DFT results

* WRu2Ni (P4/mmm): DFT-HSE06 volume 13.1 Å³ per atom
* Cu<sub>3</sub>Mg<sub>2</sub>PtZn<sub>6</sub> (Imm2, No. 44): HSEsol volume 15.1 Å³ per atom
* SrScAgTe3 (Cmcm): MS0 volume 29.3 Å³ per atom
* dititanium nitride (Ti<sub>2</sub>N) (Pmmn, No. 59): DFT-HSE06 volume 12.3 Å³ per atom [lab value: Ti2N (I41/amd): volume 12.58 Å³/atom (diffraction)]
* CdSe<sub>4</sub>TeZn<sub>4</sub> (R3m, No. 160): DFT-PBEsol volume 24.5 Å³ per atom
* Rh2Cu3 (R-3m), +0.5% biaxial strain in the (0001) plane: SG4 volume 12.5 Å³ per atom
* CsH<sub>4</sub>K<sub>3</sub> (I4/mmm, No. 139), biaxially strained by +0.8% in the (001) plane: DFT-r2SCAN volume 25.9 Å³ per atom
* AlHfIrMg (F-43m, No. 216): BEEF-vdW volume 16.6 Å³ per atom
* BaCaSe<sub>4</sub>Sr<sub>2</sub> (P2/m, No. 10), -3% [100] uniaxial strain: PET-OMAD-S+D3(BJ) (machine-learned potential) volume 28.6 Å³ per atom
* As<sub>2</sub>CsCuK<sub>2</sub>Rb (R3m, No. 160): MACE-MPA-0 (machine-learned potential) volume 40.5 Å³ per atom
* AgCNb<sub>2</sub> (P6<sub>3</sub>/mmc, No. 194): DFT-HSE06 volume 15.1 Å³ per atom
* NOP (Cc, No. 9), biaxially strained by +1% in the (001) plane: vdW-DF3-opt2 volume 12.6 Å³ per atom
* Ba4PoTe3 (Pm-3m): DFT-r2SCAN volume 44.7 Å³ per atom
* C<sub>2</sub>GaNiV<sub>4</sub> (P-6m2, No. 187): DFT-r2SCAN volume 11.3 Å³ per atom
* CdPb<sub>3</sub>Te<sub>4</sub> (Pmmm, No. 47), biaxially strained by +1% in the (001) plane: GFN1-xTB (tight binding) volume 30.2 Å³ per atom
* CaMg<sub>2</sub>Pt<sub>2</sub> (I4/mmm, No. 139): N12 volume 20.2 Å³ per atom
* C<sub>2</sub>CoY (Amm2, No. 38): DFT (LDA) volume 11.4 Å³ per atom
* Zr3MoC2N2 (P-6m2): rev-vdW-DF2 volume 11.7 Å³ per atom
* Pt<sub>3</sub>Sn<sub>2</sub>Sr (P6/mmm, No. 191): rSCAN volume 21.3 Å³ per atom
* Hf2GaAl3 (R-3m): HISS volume 16.9 Å³ per atom
* Ge<sub>3</sub>Si<sub>6</sub>Sn (I-4m2, No. 119), -3% [110] uniaxial strain: PET-MAD-S 1.6 (machine-learned potential) volume 22.0 Å³ per atom
* rubidium niobate (RbNbO<sub>3</sub>) (P4mm, No. 99): DFT-PBEsol volume 16.0 Å³ per atom [lab value: RbNbO3 (P-1): volume 17.24 Å³/atom (diffraction)]
* WV2 (I41/amd): DFT-HSE06 volume 13.9 Å³ per atom
* AuMoZr<sub>2</sub> (Fm-3m, No. 225), biaxially strained by +2% in the (001) plane: DFT-PBEsol volume 18.8 Å³ per atom